First-principles data

formula, space group, method, remark, result, experiment
sodium scandium vanadium oxide (NaScV₂O₆), Pmc2₁, r²SCAN, the magnetic order is undecided, largest atomic moment 0.82 μB; magnetisation 0.23 T; size of the spin polarisation at Fermi level 100 %; lead of parallel spins over the best other order 1 meV per magnetic atom, -
manganese rhodium phosphide (MnRhP), Pnma, r²SCAN, -, largest atomic moment 3.58 μB; magnetisation 0.97 T; size of the spin polarisation at Fermi level 18 %; lead of parallel spins over the best other order 42.2 meV per magnetic atom, "MnRhP (P-62m): saturation moment per atom 1 μB (4.2 K, magnetization)"
Mn-Pt-Al compound Mn₂PtAl, Pm, r²SCAN, -, largest atomic moment 3.77 μB; magnetisation 0.00 T; size of the spin polarisation at Fermi level 0.00 %; lead of parallel spins over the best other order -154 meV per magnetic atom, -
copper nickel oxide (Cu₃NiO₄), Pmma, r2SCAN+U, -, largest atomic moment 1.65 μB; magnetisation 0.00 T; lead of parallel spins over the best other order -99 meV per magnetic atom, -
iron zinc arsenide (Fe₃Zn₃As₄), Pmm2, r2SCAN+rVV10, -, largest atomic moment 3.04 μB; size of the spin polarisation at Fermi level 13 %, -
Mn2FeGe, I-4m2, r²SCAN, -, largest atomic moment 3.53 μB; magnetisation 0.35 T; size of the spin polarisation at Fermi level 18 %; lead of parallel spins over the best other order -81 meV per magnetic atom, -
AgMnSbO₄F₂, P2₁/c, r2SCAN+U+rVV10, -, largest atomic moment 2.61 μB; magnetisation 0.00 T; lead of parallel spins over the best other order -9 meV per magnetic atom, -
molybdenum technetium bromide (MoTcBr₇), P1̄, r2SCAN+rVV10, -, largest atomic moment 1.71 μB; magnetisation 0.00 T, -